{"compound": "orthorhombic Cu₃GeS₄", "space_group": "Pmn2₁", "method": "DFT (r2SCAN)", "V/N [A^3/atom]": 18.0, "observed": "Cu3GeS4 (C2/c): volume 28.57 Å³/atom (296 K, diffraction)"}
{"compound": "trigonal K₃AcSb₂O₆", "space_group": "P3̄m1", "method": "DFT (r2SCAN)", "electron effective mass m_n* (density of states) [mₑ]": 1.4, "effective DOS N_c (T = 300 K) [cm^-3]": 4e+19, "energy difference between the first and second conduction bands [eV]": 1.03, "effective mass of holes [mₑ]": 2.0, "m_h* (DOS) [mₑ]": 5.5, "effective density of states at the valence band edge at 300 K [cm^-3]": 3.2e+20}
{"compound": "monoclinic Ca₂YPtO₆", "space_group": "P2₁/c", "method": "DFT (r2SCAN)", "minimum Pt–O interatomic distance [angstrom]": 1.98, "minimum Y–O interatomic distance [angstrom]": 2.20, "minimum Ca–O interatomic distance [angstrom]": 2.35}
{"compound": "Ni3AuN", "space_group": "Pm-3m", "method": "DFT (r2SCAN)", "magnitude of m_s(Ni) with SOC [Bohr magnetons]": 0.21, "net spin magnetic moment including spin–orbit interaction [μB per formula unit]": 0.69}
{"compound": "monoclinic C₁₂H₁₈BrNO₃", "space_group": "P2₁", "method": "hybrid DFT (HSE06)", "theoretical bandgap [eV]": 4.43}
{"compound": "tetragonal TaNbSi₂Sb₂", "space_group": "P4mm", "system": "antimony-121 Mössbauer spectra", "method": "DFT (r2SCAN)", "mean isomer shift δ with respect to InSb [mm/s]": 0.79}
{"compound": "tetragonal Fe₃Ni", "space_group": "P4/mmm", "method": "DFT (r2SCAN)", "elastic stiffness C11 [GPa]": 302, "elastic stiffness C12 [GPa]": 85.8, "elastic stiffness C13 [GPa]": 164, "elastic stiffness C33 [GPa]": 246, "elastic stiffness C44 [GPa]": 114, "elastic stiffness C66 [GPa]": 73.2}
{"compound": "tetragonal BaSr₂Au₂", "space_group": "P4/mbm", "method": "DFT (r2SCAN)", "electronic DOS at the Fermi energy [per eV per atom]": 0.61}